Calculated properties

Task: estimate the rigid-ion Morse (force field) result for Sr2SiGeO6 in Pmma (2 + 2 superlattice).
Answer: G_VRH 99.50 GPa, aggregate Young's modulus Y (VRH) 257.3 GPa, VRH Poisson's ratio 0.293, polycrystalline P-wave velocity 7.721 km/s, transverse sound velocity v_t of the polycrystalline aggregate 4.178 km/s and Θ_D (elastic) 627.3 K

Q: What does DFT-PBEsol give for orthorhombic Ag2CuNi in Cmmm, orthorhombic ((1+1) SL)?
A: The formation energy from the elements is 0.13 eV per atom.

Q: What does PET-OMat-S (machine-learned potential) give for cubic GaPd in Pm-3m, cubic?
A: The formation energy from the elements is -0.55 eV per atom.
Measurements on GaPd (P213) find a formation enthalpy of -143.2 kJ/mol (powder, direct synthesis calorimetry).

Task: estimate the optPBE-vdW result for HgGeS in Pmmn.
Answer: volume 27.0 Å³ per atom

Q: What does DFT-r2SCAN give for monoclinic ordered Sc0.5Al0.25Ga0.25N in Pm, monoclinic ((3+3) SL)?
A: The threshold energy for strong absorption (10 per micrometer) is 4.182 eV, the reflectivity at 589 nm is 18.39 %, the index of refraction at 589 nm is 2.502, the imaginary refractive index (589 nm) is 0.000, the index of refraction at 193 nm is 2.343 and the imaginary refractive index (193 nm) is 1.910.

Task: estimate the DFT-r2SCAN result for trigonal CMoV in P-3m1, trigonal ((2+2) SL).
Answer: formation energy from the elements -0.38 eV per atom

Task: estimate the MS2 result for orthorhombic ditungsten boride in Pbcn, orthorhombic.
Answer: density of states N(E) averaged over approximately E_F ± 0.4 eV 0.411 states/eV per atom

Q: What does DFT-PBEsol give for Nb3Sb in Pm-3n?
A: The density of states N(E) averaged over approximately E_F ± 0.4 eV is 0.746 states/eV per atom.

Q: What does r2SCAN+rVV10 give for CdI2-type germanium diiodide in P-3m1, trigonal?
A: The volume is 35.6 Å³ per atom.
In the lab, GeI2 (P-6m2) shows a volume of 32.94 Å³/atom (diffraction).

Q: What does HISS give for monoclinic ordered CaRhSi0.5Ge0.5N in P21/m, monoclinic ((2+2) SL)?
A: The density of states N(E) averaged over approximately E_F ± 0.4 eV is 0.124 states/eV per atom.

Task: estimate the DFT-PBEsol result for tetragonal AlMoNbW in P4/mmm, tetragonal ((1+1) SL).
Answer: bulk elastic modulus 218 GPa

Q: What does DFT-PBEsol give for tetragonal CrFeNi8 in P4/m, tetragonal ((1+1) SL) (remark: doubtful)?
A: The volume is 10.5 Å³ per atom.

Task: estimate the MACE-MPA-0 (machine-learned potential) result for rhombohedral zinc silicon phosphide in R3m, rhombohedral.
Answer: formation energy from the elements -0.22 eV per atom
As measured, ZnSiP2 (I-42d) has a formation enthalpy of -123.9 kJ/mol.

Q: What does rev-vdW-DF2 give for monoclinic ordered SnCdSe0.5S0.5Te in Pm, monoclinic?
A: The density of states N(E) averaged over approximately E_F ± 0.4 eV is 0.204 states/eV per atom.

Q: What does PET-OMat-S (machine-learned potential) give for orthorhombic HfSiTa in Pnma, orthorhombic?
A: The formation energy from the elements is -0.68 eV per atom.

Q: What does DFT-HSE06 give for orthorhombic BPt2 in Pnnm, orthorhombic?
A: The bulk elastic modulus is 244 GPa.

Q: What does PET-MAD-S 1.6 (machine-learned potential) give for tetragonal Mg4Pd3Pt3Ta2 in P4/mmm, tetragonal ((1+1) SL)?
A: The volume is 15.8 Å³ per atom.

Q: What does DFT-PBEsol give for MoWO6 in P3 (1 + 1 superlattice)?
A: The volume is 12.0 Å³ per atom.

Q: What does DFT-r2SCAN give for rhombohedral ordered In2Se0.5S0.5 in R3m, rhombohedral ((1+1) SL)?
A: The formation energy from the elements is -0.38 eV per atom.

Q: What does PET-OMAD-S (machine-learned potential) give for monoclinic GaGeY in P2/c, monoclinic ((2+2) SL)?
A: The volume is 21.1 Å³ per atom.

Task: estimate the DFT-HSE06 result for Ag in Im-3m.
Answer: density of states N(E) averaged over approximately E_F ± 0.4 eV 0.241 states/eV per atom

Q: What does HLE16 give for monoclinic ordered In0.5Ga0.5As0.25P0.25Sb0.5 in P2, monoclinic ((1+1) SL)?
A: The theoretical E_gap is 0.00 eV.

Task: estimate the DFT-r2SCAN result for rhombohedral BiInSeTe in R3m, rhombohedral ((1+1) SL).
Answer: volume 31.2 Å³ per atom

Task: estimate the DFT-PBEsol result for orthorhombic ordered Pd2AgAl0.5Ga0.5 in Pmmm, orthorhombic ((2+2) SL).
Answer: formation energy from the elements -0.53 eV per atom

Task: estimate the DFT-r2SCAN result for orthorhombic Co3Mo4Nb2Ru3 in Pmm2, orthorhombic ((2+2) SL).
Answer: density of states N(E) averaged over approximately E_F ± 0.4 eV 0.946 states/eV per atom, near-E_F spin polarization -15.24 % and largest single-site spin moment (m_max) 1.350 Bohr magnetons

Q: What does DFT-PBEsol give for tetragonal ordered W0.5Mo0.5Rh in P4/mmm, tetragonal?
A: The volume is 14.4 Å³ per atom.

Task: estimate the rMS-RPBEl result for orthorhombic AuPdV in Pmmm, orthorhombic ((1+1) SL).
Answer: density of states N(E) averaged over approximately E_F ± 0.4 eV 0.759 states/eV per atom

Task: estimate the DFT-PBEsol result for tetragonal CrFeIr6 in P4/mmm, tetragonal ((1+1) SL).
Answer: formation energy from the elements -0.13 eV per atom

Q: What does DFT-r2SCAN give for monoclinic ordered Li0.5Na0.5Ta0.5Nb0.5Se3 in Cm, monoclinic ((1+1) SL)?
A: The density ρ is 3.753 g/cm3, the mean distance to the closest neighbouring atom is 2.464 Å, the a is 11.54 Å, the unit cell dimension b is 7.395 Å, the cell parameter along the c axis is 8.064 Å and the lattice angle β of the conventional cell is 90.12 deg.

Q: What does MS0 give for tetragonal Ag4Al2MnZn in P4/mmm, tetragonal (remark: doubtful: it includes the strain energy of another functional's geometry)?
A: The formation energy from the elements is -0.13 eV per atom.

Q: What does SevenNet-l3i5 (machine-learned potential) give for VSn in P6/mmm?
A: The volume is 19.9 Å³ per atom.

Task: estimate the HSEsol result for orthorhombic CoFe2Ir7Ni2 in Cmmm, orthorhombic ((1+1) SL).
Answer: density of states N(E) averaged over approximately E_F ± 0.4 eV 0.568 states/eV per atom, near-E_F spin polarization 10.94 % and largest single-site spin moment (m_max) 3.514 Bohr magnetons